Simulation summary

MACE-MPA-0 (machine-learned potential) predicts that K2Li3I5 (C2/m) has an E_f of -1.44 eV atom⁻¹.

r2SCAN gives LaPtPdAu (Pmmm) an E_f of -0.79 eV atom⁻¹.

PBEsol predicts that La2NSeF (C2/m) has an E_f of -2.44 eV atom⁻¹.

HSE06 predicts that Sn2Al2SeS3 (Fmm2) has an E_f of -0.74 eV atom⁻¹.

HSE06 predicts that Ir4Sb4Se3S (R3) has an E_f of -0.65 eV atom⁻¹.

PBEsol gives ZrSiC2 (P3m1) an E_f of -0.01 eV atom⁻¹.

LDA predicts that MoIr2Si2 (P-3m1) has an E_f of -0.33 eV atom⁻¹.

PET-OMat-S (machine-learned potential) predicts that Cd3Pt2 (P-3m1) has an E_f of -0.26 eV atom⁻¹.

OFR2 gives Au3BaSi (R3m) an E_f of -0.58 eV atom⁻¹.

r2SCAN+SOC predicts that AlZr2Hf (I4/mmm) has an E_f of -0.27 eV atom⁻¹.

r2SCAN gives InB4P5 (R3m) an E_f of -0.24 eV atom⁻¹.

rMS-RPBEl gives CuNiAg2 (P4/mmm) an E_f of 0.20 eV atom⁻¹.

PBEsol gives CdPt2Sr2 (Immm) an E_f of -0.70 eV atom⁻¹.

LDA predicts that Zn2ScIn3O8 (R-3m) has an E_f of -2.10 eV atom⁻¹.

optB88-vdW gives AlZn2CuS4 (I-42m) an E_f of -1.01 eV atom⁻¹.

PET-OMat-S (machine-learned potential) predicts that Cu2AgIr (P2/m) has an E_f of 0.22 eV atom⁻¹.

PBEsol predicts that CoMoSi (P-62m) has an E_f of -0.49 eV atom⁻¹.

r2SCAN gives AuAg2Pd6Mg3 (C2/m) an E_f of -0.48 eV atom⁻¹.

r2SCAN gives Pb2HgSnTe4 (P4mm) an E_f of -0.31 eV atom⁻¹.

rVV10 predicts that ZrS2Br2 (C2/m) has an E_f of -1.42 eV atom⁻¹.

WC gives TaCs2OBrF4 (I4mm) an E_f of -3.06 eV atom⁻¹.

PBEsol predicts that IrHfLiSi (F-43m) has an E_f of -0.83 eV atom⁻¹.

HSE06+D3(BJ) gives SnHf2S2Se4 (C2) an E_f of -1.21 eV atom⁻¹.

rev-vdW-DF2 predicts that AlGa2InSb4 (R3m) (remark: doubtful: it includes the strain energy of another functional's geometry) has an E_f of -0.10 eV atom⁻¹.

rVV10 predicts that IrGe2 (Fm-3m) (remark: doubtful: it includes the strain energy of another functional's geometry) has an E_f of -0.14 eV atom⁻¹.

PET-OMAD-S+D3(BJ) (machine-learned potential) predicts that AgYSe2 (P-3m1) has an E_f of -1.19 eV atom⁻¹.

r2SCAN gives TiMoPtCu (Pmmm) an E_f of -0.32 eV atom⁻¹.

Experiment gives Na2Te (cubic, Fm-3m) a formation enthalpy of -334.7 kJ/mol (298 K). PBEsol+D3 predicts that sodium telluride (Na2Te) (P4/nmm) has an E_f of -0.91 eV atom⁻¹.

Measurements on PtCo (P4/mmm) find a formation enthalpy of -25 kJ/mol (thermochemical compilation). MACE-MPA-0 (machine-learned potential) predicts that PtCo (Pmma) (remark: not the ground state) has an E_f of -0.08 eV atom⁻¹.

HSE06 gives Sn2Au2CaSr (P-3m1) an E_f of -0.72 eV atom⁻¹.

SG4 predicts that LuY3B4 (Cm) has an E_f of -0.43 eV atom⁻¹.

MACE-MPA-0 (machine-learned potential) gives LaKSi2O6 (Fm-3m) an E_f of -2.73 eV atom⁻¹.